{"formula": "Rh2Ta", "sg": "Cmcm, no. 63", "xc": "PBEsol+DMFT", "largest paramagnetic-state d-shell local moment at long times [Bohr magnetons]": 0.064, "max. instantaneous d moment [Bohr magnetons]": 1.257, "quasiparticle mass enhancement factor m*/mb": 1.077}
{"formula": "Ti2SrEuO6", "sg": "I-42m, no. 121", "case": "at 4 GPa", "xc": "r²SCAN", "electronic density of states near the Fermi level (within about 0.2 eV) [states/eV per atom]": 0.711, "degree of spin polarisation around EF [%]": 82.88, "largest local spin magnetic moment μ_spin [Bohr magnetons]": 6.379}
{"formula": "TlMoO4", "sg": "Cmmm, no. 65", "xc": "BEEF-vdW", "average volume per atom [Å³ per atom]": 14}
{"formula": "NaCl3", "sg": "R-3m, no. 166", "case": "-1% axial strain in the [1-100] direction", "xc": "LDA", "calculated band gap [eV]": 2.1}
{"formula": "monoclinic Al2SrO4", "case": "(010) in-plane biaxial strain of -1%", "xc": "GGA-PBEsol", "average volume per atom [Å³ per atom]": 14, "measured": "unstrained Al2SrO4 (P21): volume = 13.71 Å³/atom (diffraction)"}
{"formula": "CaNb2O6", "sg": "C2/m", "xc": "GGA-PBEsol", "formation energy [eV atom⁻¹]": -3.0, "measured": "CaNb2O6 (Pbcn): formation enthalpy = -2675.2 kJ/mol (298 K)"}
{"formula": "TaHf2TiSi4", "sg": "Pmmm, no. 47", "case": "+0.75% axial strain in the [100] direction", "xc": "r²SCAN", "a-axis lattice constant [Å]": 3.749, "lattice parameter b [Å]": 4.626, "length of lattice vector c [Å]": 7.499, "theoretical density [g cm⁻³]": 8.913, "average nearest-neighbor distance [Å]": 2.625, "shortest Hf nearest-neighbour distance [Å]": 2.692}
{"formula": "CuTeAsSe", "sg": "R3m, no. 160", "xc": "HSE06", "formation energy [eV atom⁻¹]": 0.0}
{"formula": "Cu2SiSe3", "sg": "Cc", "case": "-2.4% biaxial strain in the (010) plane", "xc": "r²SCAN", "CBM effective mass [m_e]": 0.13}
{"formula": "Cr3Sn", "sg": "Pm-3n", "xc": "LDA", "K0 [GPa]": 232}
{"formula": "AuC6F5", "sg": "Cmcm, no. 63", "xc": "PET-MAD-S 1.6+D3(BJ) (machine-learned potential)", "remark": "without LO-TO splitting", "highest Γ-point phonon frequency [cm^-1]": 1609}
{"formula": "ordered Mg0.5Cd0.5S0.75Te0.25", "sg": "R3m, no. 160", "xc": "MACE-MPA-0+D3(BJ) (machine-learned potential)", "formation energy [eV atom⁻¹]": -0.9}